{"formula": "Co4Ni5", "sg": "I4/mmm", "xc": "SevenNet-0 (machine-learned potential)", "volume [Å³ per atom]": 10.9}
{"formula": "cadmium lead telluride Cd3PbTe4", "sg": "Pm-3m, cubic", "xc": "PET-MAD-S 1.6 (machine-learned potential)", "volume [Å³ per atom]": 30.0}
{"formula": "Mn-Ni-Zn compound MnNi6Zn", "sg": "P4/mmm, tetragonal", "xc": "GGA-PBEsol", "volume [Å³ per atom]": 10.8}
{"formula": "Ru12AlSi3", "sg": "P4/mmm", "xc": "r²SCAN", "volume [Å³ per atom]": 13.4}
{"formula": "NaC", "sg": "P-6m2", "measured": "NaC (I41/acd): volume 18.29 Å³/atom (diffraction)", "xc": "PET-OMat-S (machine-learned potential)", "volume [Å³ per atom]": 13.6}
{"formula": "Cu-Bi-Sn compound Cu6BiSn", "sg": "P-6m2, hexagonal", "xc": "HISS", "volume [Å³ per atom]": 15.1}
{"formula": "La6C2InSb", "sg": "Fm-3m, cubic", "xc": "r²SCAN", "volume [Å³ per atom]": 28.4}
{"formula": "Sr2FeMoO6", "sg": "Fm-3m", "measured": "Sr2FeMoO6 (I4/mmm): volume 12.28 Å³/atom (diffraction)", "xc": "GGA-PBEsol", "volume [Å³ per atom]": 12.2}
{"formula": "gallium aluminum nitride Ga2AlN3", "sg": "Cm, monoclinic", "case": "Cm order with 50% unlike pairs", "xc": "r²SCAN", "volume [Å³ per atom]": 11.1}
{"formula": "trilithium vanadate (Li3VO4)", "sg": "C2/m, monoclinic", "measured": "Li3VO4 (Pmn21): volume 10.65 Å³/atom (diffraction)", "xc": "GGA-PBEsol", "volume [Å³ per atom]": 8.2}
{"formula": "W-Ag compound W4Ag", "sg": "I4/m, tetragonal", "xc": "EAM (force field)", "volume [Å³ per atom]": 16.5}
{"formula": "zinc-blende carborundum", "case": "+1% biaxial strain in the (111) plane", "measured": "unstrained SiC (F-43m): volume 10.35 Å³/atom (diffraction)", "xc": "AM05", "volume [Å³ per atom]": 10.5}
{"formula": "potassium silver mercury sulfide KAgHgS2", "sg": "C2/m, monoclinic", "xc": "HSE06", "volume [Å³ per atom]": 28.0}
{"formula": "NbMoCo", "sg": "Cm", "case": "at 5 GPa", "xc": "r²SCAN", "volume [Å³ per atom]": 14.3}
{"formula": "ScB12", "sg": "Fm-3m", "measured": "volume 7.80 Å³/atom (diffraction)", "xc": "HISS", "volume [Å³ per atom]": 7.6}
{"formula": "titanium palladium silicide TiPdSi", "sg": "Pnma, orthorhombic", "xc": "r²SCAN", "volume [Å³ per atom]": 14.7}